DFT results

When cubic inverse perovskite Ca3GeO is calculated with B3LYP, the computed bandgap is 1.01 eV. In the lab, Ca3GeO (Imma) shows an optical gap of 0.8 eV (from a Tauc plot for a direct gap, at room temperature, by diffuse reflectance, on a pressed powder).
We ran GGA-PBEsol on Al3PAs2 [I-4m2] and found that its computed bandgap is 1.33 eV.
We ran r²SCAN on AuMgBa [P-62m] ([11-20] axis strained uniaxially by +1.5%) and found that its computed bandgap is 0.00 eV.
When PtSnS4 [Imma] (cell parameters taken from SnPtSe4) is calculated with HSE06, the computed bandgap is 1.80 eV.
We ran DD-r2SCANH on AlGa3P2As2 [Fmm2] (+0.5% (100) biaxial strain) and found that its computed bandgap is 1.95 eV.
When VBaI4 [P2/m] is calculated with DSH, the computed bandgap is 4.48 eV.
We ran M06-SX on Bi2Ba5OS [P4/mmm] and found that its computed bandgap is 0.93 eV.
When AlAuTeSe [P4mm] is calculated with SCAN, the computed bandgap is 0.00 eV.
We ran HSE06 on CuAuBr6 [R-3] (-1% (0001) biaxial strain) and found that its computed bandgap is 0.33 eV.
When rhombohedral Bi2Te3 [R-3m] is calculated with HISS, the computed bandgap is 0.94 eV. In experiments on it, the band gap is 0.13 eV (tetradymite-type, 300 K).
When CuNiCr2 [P4/mmm] is calculated with HSE06, the computed bandgap is 0.00 eV.
We ran r²SCAN on CuMnV10Si4 [I-42m] (at p = 5 GPa) and found that its computed bandgap is 0.00 eV.
When Ga5CoLa3 [P-62m] is calculated with GGA-PBEsol, the computed bandgap is 0.00 eV.
We ran DD-RSH-CAM on ScLuC3N6 [R3] and found that its computed bandgap is 5.77 eV.
When InCu2Gd2 [P4/mbm] is calculated with HSE06, the computed bandgap is 0.00 eV.
We ran HSE06@PBE on SnSi3O8 [Immm] ([100] axis strained uniaxially by -0.75%) and found that its computed bandgap is 5.79 eV.
We ran LDA (VWN) on MoMnP2 [P63/mmc] and found that its computed bandgap is 0.00 eV.
When hexagonal Mn3Sn [P63/mmc] is calculated with HSE12, the computed bandgap is 0.00 eV. In the lab, it shows a band gap of 0 eV (a metal, no gap).
We ran HSE06 on MoSi [P213] and found that its computed bandgap is 0.00 eV.
We ran GW (G0W0@HSE06) on C18H14O2Se2 [P-1] (+1.5% biaxial strain parallel to (010), zero out-of-plane strain) and found that its computed bandgap is 2.33 eV.
When Ti2CrIr2NiIn2 [P-4m2] is calculated with PBEsol+SOC, the computed bandgap is 0.00 eV.
We ran HSE06+D3 on C8H6N2O2S4 [P-1] (at p = 1.5 GPa) and found that its computed bandgap is 1.75 eV.
We ran SCAN+rVV10 on indium oxide [C2/m] (at p = 15 GPa) and found that its computed bandgap is 1.53 eV. Experiment gives In2O3 (Ia-3) at ambient pressure a band gap of 2.7 eV (300 K, indirect).
When IrNiCu2 [C2/m] (+1% biaxial strain in the (100) plane) is calculated with HSE12s+SOC, the computed bandgap is 0.00 eV.
We ran GW (G0W0@PBEsol) on PbO2 [Fm-3m] (at 1.5 GPa) and found that its computed bandgap is 0.00 eV. When PbO2 (β, P42/mnm) at ambient pressure is measured, the optical gap is 1.7 eV.
When Ag6Ti2HfMg3 [Cmmm] ([100] axis strained by +2%, remaining dimensions unchanged) is calculated with HISS, the computed bandgap is 0.00 eV.
When Pb2CaO5 [C2/c] is calculated with GGA-PBEsol, the computed bandgap is 0.45 eV.
When BaLi4Sb2 [R-3m] (+6.75% shear strain between [0001] and [11-20]) is calculated with evGW0@r2SCAN, the computed bandgap is 1.13 eV.
We ran GGA-PBEsol on InGa3Al2As2Sb4 [P1] (-1% uniaxial strain along [010]) and found that its computed bandgap is 0.28 eV.
When C14H8N2Se3 [Pca21] (at 8 GPa) is calculated with DSH (remark: doubtful: differences from other cells or methods may come from unequal k-meshes, smearings or other settings), the computed bandgap is 1.97 eV.
When a two-dimensional (2D) nanosheet of GaInSSe (ε_biax = +1.5% in plane) is calculated with HSE06@PBE, the computed bandgap is 2.42 eV.
When RuMo [R-3m] is calculated with HSE12s, the computed bandgap is 0.00 eV. In experiments on Mo0.5Ru0.5 (alloy), the band gap is 0 eV (a metal, no gap).